First-principles data

## W(110)/MgAl2O4(001) stack
r²SCAN+rVV10 results
remark: this method failed a lab check: a work of adhesion's change between two substrates
interface separation energy: 1.02 J m-2
effective work of adhesion min(W_sep, 2γ_metal): 1.02 J m-2
Young–Dupré contact angle: 138 °

## cubic AuZn(110)/cubic IrAs3(110) stack
r²SCAN+rVV10 results
shortest nearest-neighbor distance across the interface: 2.51 Å
interface dipole Δ: 0.457 eV

## SrSnO3/SrHf0.25Sn0.75O3 heterostructure on Sr0.5Pb0.5HfO3(001)
a dielectric-dependent hybrid + SOC results
remark: this method failed a lab check: barrier for electrons
conduction band lineup (SrHf0.25Sn0.75O3 measured from SrSnO3): 1.06 eV

## cubic TbN(100) on top of cubic AlP(100)
r²SCAN+rVV10 with HSE06 band edges results
remark: 4f levels left out
valence band lineup (TbN measured from AlP): 0.106 eV
conduction band lineup (TbN measured from AlP): -1.43 eV

## Sb(0001)/PbF2(111) stack
r²SCAN+rVV10 with HSE06 band edges results
electron barrier height: 2.19 eV

## Ni(001)/β-gallia-type Al2O3(100) stack
r²SCAN+rVV10 results
remark: this method failed a lab check: a work of adhesion's change between two substrates
interface separation energy: 0.910 J m-2
effective work of adhesion min(W_sep, 2γ_metal): 0.907 J m-2
Young–Dupré contact angle: 134 °
experiment: Ni on Al2O3: work of adhesion = 0.518 J/m² (polycrystal, sintered at 1400 C in Ar)

## Ge5Te4Se (space group I4/mmm)
r²SCAN+rVV10 results
incompressibility: 54 GPa
experiment: Ge5Te4Se (alloy, R3m): bulk modulus = 45 GPa (synchrotron powder XRD in a diamond anvil cell)

## InAs/Zn0.5Cd0.5S0.125Se0.4375Te0.4375 heterostructure on InAs(110)
HSE06 + SOC results
valence band lineup (InAs measured from Zn0.5Cd0.5S0.125Se0.4375Te0.4375): 0.417 eV
calculated energy gap of InAs: 0.300 eV
calculated energy gap of Zn0.5Cd0.5S0.125Se0.4375Te0.4375: 1.36 eV

## Cmcm Sr2Ta2O7(010) on Fdd2 Au2O3(110)
r²SCAN+rVV10 results
shortest nearest-neighbor distance across the interface: 2.04 Å

## orthorhombic Cu2ZnSiS4(010) on top of cubic ZnAl2S4(111)
r²SCAN+rVV10 with HSE06 band edges results
valence band lineup (Cu2ZnSiS4 measured from ZnAl2S4): 0.522 eV
conduction band lineup (Cu2ZnSiS4 measured from ZnAl2S4): -0.191 eV

## tetragonal Sn(100)/trigonal Sc2C(0001) stack, fit 2
r²SCAN+rVV10 results
work of separation per unit area: 3.10 J m-2
shortest nearest-neighbor distance across the interface: 3.08 Å
contact potential difference V_CPD: 0.0354 eV

## Hf3GeO8 (space group I-42m)
r2SCAN results
r2SCAN work of adhesion to Ag(001): 0.30 J m-2

## F-43m BeSe(110) on P-3m1 Ba3MgNb2O9(11-20)
r²SCAN+rVV10 with HSE06 band edges results
valence band lineup (BeSe measured from Ba3MgNb2O9): 2.18 eV
conduction band lineup (BeSe measured from Ba3MgNb2O9): 1.26 eV

## orthorhombic Sr3As4(110)/SnSe(010) (Cmcm) stack
r²SCAN+rVV10 results
work of separation per unit area: 0.584 J m-2
shortest nearest-neighbor distance across the interface: 2.75 Å
interface dipole Δ: -0.740 eV

## P4/mmm MnAl(101) on Fm-3m VN(100)
r²SCAN+rVV10 results
shortest nearest-neighbor distance across the interface: 1.98 Å

## cubic MgSe(100) on top of rhombohedral CdCN2(01-12), fit 2
r²SCAN+rVV10 with HSE06 band edges results
valence band lineup (MgSe measured from CdCN2): 0.812 eV
conduction band lineup (MgSe measured from CdCN2): -0.249 eV

## NaBiF4 (space group P4/mmm)
G0W0 with spin-orbit coupling results
calculated band gap: 6.11 eV

## 2D heterostructure BiClTe/antimonene
HSE06 with r²SCAN's spin-orbit shift results
calculated energy gap of antimonene: 1.47 eV
calculated energy gap of BiClTe: 1.54 eV

## tetragonal Ba2ZnN2(001)/monoclinic Ga2O3(100) stack
r²SCAN+rVV10 results
work of separation per unit area: 0.706 J m-2
shortest nearest-neighbor distance across the interface: 3.01 Å
interface dipole Δ: -2.70 eV

## TiAl(101)/baddeleyite-type HfO2(−111) stack
r²SCAN+rVV10 results
remark: this method failed a lab check: a work of adhesion's change between two substrates
interface separation energy: 1.54 J m-2
effective work of adhesion min(W_sep, 2γ_metal): 1.54 J m-2
Young–Dupré contact angle: 104 °

## I4/mcm Hf2Si(101) on F-43m ZnSe(110)
r²SCAN+rVV10 results
remark: this method failed a lab check: work of separation
work of separation per unit area: 1.59 J m-2

## P63/mmc Al5C3N(0001) on Pnna BiTaO4(010)
r²SCAN+rVV10 with HSE06 band edges results
valence band lineup (Al5C3N measured from BiTaO4): 1.91 eV
conduction band lineup (Al5C3N measured from BiTaO4): -0.00736 eV

## Rh in contact with CdZnTe2(110)
r²SCAN with HSE06 band edges results
remark: this method failed a lab check: a barrier's change between two contacts on one III–V crystal; this method failed a lab check: a barrier's change between two nitrides or other such compounds on Si or Ge
electron barrier height: 0.611 eV
hole barrier height: 0.866 eV

## rhombohedral RbLaO2(0001) on top of cubic BP(111)A, fit 3
r²SCAN+rVV10 with HSE06 band edges results
valence band lineup (RbLaO2 measured from BP): 0.735 eV
conduction band lineup (RbLaO2 measured from BP): 3.53 eV

## P63/mmc Mg(0001) on P63/mmc Nd(0001)
r²SCAN+rVV10 results
work of separation per unit area: 1.68 J m-2
shortest nearest-neighbor distance across the interface: 3.24 Å
contact potential difference V_CPD: 0.518 eV

## SrS3 (space group Pc)
HSE06 results
HSE06 hole complexity factor: 1.0
minimum effective mass of holes over all directions at the HSE06 level: 0.84 m₀
largest eigenvalue of the HSE06 hole effective mass tensor: 1.12 m₀
smallest HSE06 direct gap between the top two valence bands near the band edge: 0.71 eV
assured p-type complexity factor at the HSE06 level: 1.0
assured DOS mass md* for holes from HSE06: 0.97 m₀

## 2D heterostructure SnSe/MoSSe
r²SCAN+rVV10 with HSE06 band edges results
remark: this method failed a lab check: barrier for holes
valence band lineup (MoSSe measured from SnSe): -0.810 eV

## Ti4GaC3 (space group P63/mmc)
r2SCAN results
average volume per atom: 11.9 Å^3/atom

## Ge/Si0.59375Ge0.28125Sn0.125 heterostructure on Ge(001)
HSE06 + SOC results
valence band lineup (Ge measured from Si0.59375Ge0.28125Sn0.125): 0.295 eV
calculated energy gap of Ge: 0.716 eV
calculated energy gap of Si0.59375Ge0.28125Sn0.125: 0.761 eV

## In0.1875Al0.0625Ga0.75As/GaAsSb (12.5% Sb) heterostructure on GaAs(001)
HSE06 + SOC results
conduction band lineup (GaAs0.875Sb0.125 measured from In0.1875Al0.0625Ga0.75As): 0.103 eV
valence band lineup (In0.1875Al0.0625Ga0.75As measured from GaAs0.875Sb0.125): -0.168 eV
calculated energy gap of In0.1875Al0.0625Ga0.75As: 1.12 eV
calculated energy gap of GaAs0.875Sb0.125: 1.06 eV

## cementite (Fe3C)
r2SCAN results
ΔEf: 0.16 eV per atom
experiment: formation enthalpy = 5.98 kcal/mol (orthorhombic, 298 K)

## P42/mnm SnO2(100) on Pnma YScO3(001)
r²SCAN+rVV10 with HSE06 band edges results
valence band lineup (SnO2 measured from YScO3): 0.140 eV
conduction band lineup (SnO2 measured from YScO3): -3.31 eV